Calculated properties

| formula | symmetry | case | method | remark | result | experimental value |
|---|---|---|---|---|---|---|
| Sc2Pt3Pd3 | Pmmm, orthorhombic | - | r²SCAN | - | E_f -1.01 eV per atom | - |
| In3Ga4SbAs6 | R3m, rhombohedral | under biaxial strain of +2% in the (0001) plane | r²SCAN | - | length of lattice vector a 4.275 Å; c 71.29 Å; ρ 5.273 g/cc; mean distance to the closest neighbouring atom 2.522 Å; shortest center-to-vertex distance in the Sb coordination polyhedron 2.632 Å; longest Sb–neighbour distance in the first coordination sphere 2.829 Å | - |
| Cu4NiSi2S7 | C2, monoclinic | under 6 GPa pressure | PET-OMat-S (machine-learned potential) | - | cell volume per atom 16.5 Å3/atom | Cu4NiSi2S7 (C2) at ambient pressure: volume 17.69 Å³/atom (diffraction) |
| Ni5TlAs | P4/mmm, tetragonal | at the lattice parameters of Ni5AlAs | r²SCAN | - | optical reflectance for 589 nm light 62.67 %; refractive index at a wavelength of 589 nm 2.301; extinction coefficient at 589 nm 3.709; refractive index at a wavelength of 193 nm 1.823; extinction coefficient at 193 nm 1.536 | - |
| MgIn2SeSTe2 | P1, triclinic | ordered P1 structure with 50% unlike-atom pairs | GGA-PBEsol | - | E_f -0.56 eV per atom | - |
| TiGeSe | P4/nmm, tetragonal | -0.5% [100] uniaxial strain | r²SCAN | - | cell volume per atom 17.1 Å3/atom | - |
| AgMnTe2 | R3m, rhombohedral | - | BLYP | not the ground state | net magnetic moment μ 0.99 μB per atom | - |
| V3Re2Al | P4/mmm, tetragonal | - | GGA-PBEsol | - | transverse elastic wave velocity in the polycrystal 3.185 km s⁻¹; Debye temperature from elastic constants 441.8 K | - |
| Ba3Mn2O5 | Immm, orthorhombic | at the lattice parameters of Ba3Cu2O5 | r²SCAN | - | mean distance to the closest neighbouring atom 2.183 Å; average distance from the Mn site to its 4 nearest neighbors 1.990 Å | - |
| Co4CuIn | F-43m, cubic | noncoplanar tetrahedral spin state | GGA-PBEsol | - | mean distance to the closest neighbouring atom 2.492 Å | - |
| AlAsO4 | C222_1, orthorhombic | under biaxial strain of -2% in the (001) plane | LDA | - | harmonic mean of the directional hole effective masses 2.586 mₑ | - |
| YSi2 | P6/mmm | -1% uniaxial strain along [0001] | mBEEF | - | electronic density of states near the Fermi level (within about 0.2 eV) 0.538 states/eV per atom; Fermi velocity averaged over the Fermi surface 7.388 10⁵ m/s; E_strained − E_unstrained 0.505 meV/atom; uniaxial stress (+ tensile, − compressive) -1.012 GPa | - |